Calculations on vacancy-ordered double perovskite Cs2TeCl6 (-2% biaxial strain in the (001) plane) with r²SCAN yield a cell volume per atom of 32.1 A^3/atom. Measurements on unstrained Cs2TeCl6 (Fm-3m) find a volume of 31.65 Å³/atom (diffraction).